Computed values

| Crystal | Space group | System | Functional | Remark | Result | measured |
|---|---|---|---|---|---|---|
| Li2TaNbO6 | R3 | - | GGA-PBEsol | doubtful: it includes the strain energy of another functional's geometry | ΔHf -2.68 eV atom⁻¹ | - |
| hcp In | - | - | GGA-PBE | - | volume 27.8 Å³ per atom | In (I4/mmm): volume 26.14 Å³/atom (diffraction) |
| Sn2SeTe | P4/mmm | +1.5% biaxial strain in the (100) plane | r2SCAN+rVV10 | - | volume 29.9 Å³ per atom | - |
| Hf3TiO8 | P-4m2 | at 12 GPa | GGA-PBE | - | unit-cell edge length a 3.505 Å; unit-cell edge length c 10.15 Å; volumetric mass density 9.472 g cm⁻³; average nearest-neighbor distance 2.024 Å; minimum distance from Hf to its nearest neighbors 2.032 Å; largest Hf–ligand distance in the first coordination shell 2.043 Å | - |
| hcp Co | P6_3/mmc | at 20 GPa | r²SCAN | - | average DOS within approximately ±0.2 eV of the Fermi level 0.672 states/eV per atom; spin polarization near the Fermi level -66.28 %; highest spin magnetic moment among all atomic sites 1.822 Bohr magnetons | Co (P63/mmc) at ambient pressure: ordered moment 1.71 μB (powder, for Co) |
| Al2O3 | R3m | +2.4% uniaxial strain along [0001] | GGA-PBEsol | - | CBM effective mass 0.36 m_0 | - |
| Cu2AuAl | F-43m | on the lattice of Cu2AuSn | WC | - | average DOS within approximately ±0.2 eV of the Fermi level 0.290 states/eV per atom; average Fermi velocity 11.81 10⁵ m/s | - |
| FeNi | R-3m | - | GGA-PBE | - | average DOS within approximately ±0.2 eV of the Fermi level 0.898 states/eV per atom; average Fermi velocity 3.497 10⁵ m/s; spin polarization near the Fermi level -45.93 %; highest spin magnetic moment among all atomic sites 2.430 Bohr magnetons | FeNi (alloy, Fm-3m): ordered moment 2.6 μB (for Fe, neutron diffuse scattering) |
| kesterite-type Cu2HgSnSe4 | - | +2% biaxial strain in the (001) plane | SevenNet-l3i5 (machine-learned potential) | - | volume 25.8 Å³ per atom | unstrained Cu2HgSnSe4 (I-42m): volume 24.25 Å³/atom (diffraction) |
| Cd5MnSe2Te4 | Cm | - | revTPSS | - | net magnetization 0.42 Bohr magnetons per atom | - |
| HfTe2 | - | 2D form, +1% biaxial strain in its plane | GGA-PBE | without LO-TO splitting | highest optical phonon frequency at Γ 173 cm⁻¹ | - |
| LiNiO2 | P4/mmm | - | CHGNet 0.3.0 (machine-learned potential) | without LO-TO splitting | highest optical phonon frequency at Γ 490 cm⁻¹ | LiNiO2 (R-3m): highest zone-centre phonon 545 cm⁻¹ (powder, Raman scattering) |
| Pt8GeSi7 | Pm | +3% biaxial strain in the (100) plane, other dimensions held | GGA-PBEsol | - | average nearest-neighbor distance 2.438 Å; minimum distance from Pt to its nearest neighbors 2.417 Å; largest Pt–ligand distance in the first coordination shell 3.102 Å | - |
| V3As2O8 | P-1 | - | r²SCAN | - | net magnetization 0.00 Bohr magnetons per atom | - |
| Ni | Fm-3m | - | r²SCAN | - | volumetric mass density 9.252 g cm⁻³; average nearest-neighbor distance 2.461 Å; unit-cell edge length a 3.480 Å; average of the 12 shortest interatomic distances from the Ni site 2.461 Å | density 8.9 g/cm³ (fibre), a = 3.524 Å (fcc) |
| MnCo3Ni | R3m | at 4 GPa | GGA-PBEsol | - | average DOS within approximately ±0.2 eV of the Fermi level 1.323 states/eV per atom; spin polarization near the Fermi level -22.97 %; highest spin magnetic moment among all atomic sites 1.539 Bohr magnetons | - |